Calculated properties

Q: What does GGA-PBEsol give for a Cd$_\text{Ga}$ center in Sc$_{2}$GaAlN$_{4}$ in Pm, No. 6 (1 out of 4)?
A: The net spin moment of the cell is 1 μB and the largest spin moment on one atom is 0.208 μB.

Q: What does GGA-PBEsol give for a (001) surface slab of PtCu$_{2}$ (≈11 Å thick, Cu → Ni substitution at the outermost Cu sites)?
A: The mean distance to the nearest neighbour is 2.554 Å, the height between the outermost atoms is 9.155 Å and the distance from a replaced site to the nearest atom of the rest of the film is 2.521 Å.

Task: estimate the HSEsol result for the (100) surface of Ti4MoBi in C2/m (14.3 Å film).
Answer: work function 3.46 eV

Q: What does PET-MAD-S 1.6 (machine-learned potential) give for a Zn$_\text{Cu}$ center in RuCu$_{3}$Al$_{8}$ in Pm$\bar{3}$m, No. 221 (1 out of 6)?
A: The substitution energy is 0.34 eV.

Q: What does r²SCAN give for MnRu$_{7}$Si$_{4}$ in Cc, No. 9 (dopants on mutually distant sites) (remark: doubtful: it includes the strain energy of another functional's geometry)?
A: The interaction energy of the pair (negative for attraction) is -0.056 eV.

Task: estimate the HISS result for a (0 0 1)-oriented ZrNiGe surface in Pnma, No. 62 (thickness t = 10.9 Å).
Answer: work function 3.37 eV

Q: What does r2SCAN+rVV10 give for a Mg$_\text{Bi}$ center in Ba$_{2}$BiTaO$_{6}$ in C2/m, No. 12 (1 out of 4)?
A: The calculated widest gap near the Fermi level is 2.750 eV and the calculated gap between filled and empty levels is 0.000 eV.
Experiment gives Ba2BiTaO6 (R-3) a band gap of 3.2 eV (film, 40 nm, optical absorption).

Q: What does SevenNet-l3i5 (machine-learned potential) give for Au$_{3}$Sn$_{3}$Bi in R$\bar{3}$, No. 148 (remark: doubtful: it relaxed to a cell whose proportions differ from the given one's by over 8%; without LO-TO splitting)?
A: The highest zone-center phonon is 141 cm⁻¹.

Task: estimate the r²SCAN result for In$_{2}$Al in C2/c, No. 15.
Answer: density of states within about 0.2 eV of the Fermi level 0.415 states/eV per atom

Task: estimate the MGGAC result for a Mg$_\text{Ca}$ center in CaScS$_{2}$ in R$\bar{3}$m, No. 166 (1 out of 7).
Answer: density of states within about 0.4 eV of the Fermi level 0.411 states/eV per atom

Task: estimate the vdW-DF2 result for a (0 1 0)-oriented SrCuBiS$_{3}$ surface in P2$_{1}$/m, No. 11 (thickness t = 7.9 Å).
Answer: calculated band gap 1.22 eV

Task: estimate the r²SCAN result for a Ti$_\text{Li}$ center in LiLa$_{2}$FeO$_{6}$ in R$\bar{3}$, No. 148 (1 out of 4) (remark: not the ground state).
Answer: lattice constant a 5.518 Å, lattice constant c 13.25 Å, mean distance from the doped site to its 6 nearest neighbours 1.937 Å and change in volume per atom 3.877 %

Task: estimate the r2SCAN+D3(BJ) result for a 2D form of Ta$_{2}$CSb$_{2}$ in R$\bar{3}$m, No. 166 (N = 2 layers).
Answer: mean distance to the nearest neighbour 2.500 Å, height between the outermost atoms 17.64 Å and mean spacing of the layers 10.72 Å

Task: estimate the PET-OMat-S (machine-learned potential) result for Zn$_{2}$InAl$_{2}$ in I4/mmm, No. 139.
Answer: volume 19.2 Å³ per atom

Task: estimate the HISS result for a (001) surface slab of NbRh (≈11 Å thick, Nb → Ta substitution at the outermost Nb sites).
Answer: calculated band gap 0.00 eV

Task: estimate the MACE-MPA-0 (machine-learned potential) result for HfZrCTe in P-3m1.
Answer: formation energy -0.93 eV per atom